formula, space group, method, remark, result, experiment
chalcopyrite copper aluminum ditelluride, -, DFT-HSE06, -, theoretical band gap 2.27 eV, band gap = 2.06 eV
Ti2Sn3O10, Cmm2, DFT-r2SCAN, -, low-frequency dielectric constant 88.8, -
Ag2In2TeSe3, C2, DFT-HSE06, -, mean atomic volume 29.6 A^3/atom, -
indium niobate, C2/m, DFT-r2SCAN, -, optical dielectric constant calculated with r2SCAN 4.16, -
CaCu2S2, P-3m1, DFT-HSE06, -, theoretical band gap 2.48 eV, -
Ca2CdHgSe4, I-42m, DFT-r2SCAN, -, mass density 4.58 g/cm³; energy above the convex hull of competing phases 190 meV per atom; cohesive energy of the solid 3.21 eV atom⁻¹, -
stannite CuGaS4Zn2, -, r²SCAN+rVV10, -, K0 85 GPa, -
(210) Hg3MgTe4 surface, P-43m, r²SCAN+rVV10, -, surface energy 0.30 J m⁻², -
SrHf(BO3)2, R-3, PBE0, -, theoretical min. direct gap 7.91 eV; theoretical band gap with SOC 7.78 eV; mass density 5.23 g/cm³; energy above the convex hull of competing phases -14 meV per atom, -
(102) NZr4 surface, P2/m, DFT-r2SCAN, perhaps lowered by a distortion, surface energy 1.90 J m⁻², -
tetragonal scheelite bismuth vanadate, I41/a, DFT-r2SCAN, -, "r2SCAN-BTE κl ∥ a at room temperature 1.77 W/mK; κph(300 K) parallel to b from the Peierls–Boltzmann equation at the r²SCAN level 1.77 W/mK; lattice thermal conductivity κL in the c direction at room temperature from the phonon BTE with the r2SCAN functional 1.35 W/mK; phonon mean free path at which the normalized cumulative κL reaches 0.5 (BTE with r2SCAN, T = 300 K) 0.9 nm; direction-averaged phonon thermal conductivity of the isotopically pure crystal at room temperature from the Boltzmann transport equation with r2SCAN 1.63 W/mK; four-phonon contribution to the total scattering rate of heat-carrying phonons at room temperature (BTE, r2SCAN) 21.8 %", "BiVO4 (C2/c): thermal conductivity = 1.74 W/(m K) (polycrystal, 96% dense, 295 K, laser flash diffusivity with DSC heat capacity)"
(001) Ag2HgS4Si surface, I-42m, DFT-r2SCAN, -, surface energy 0.31 J m⁻², -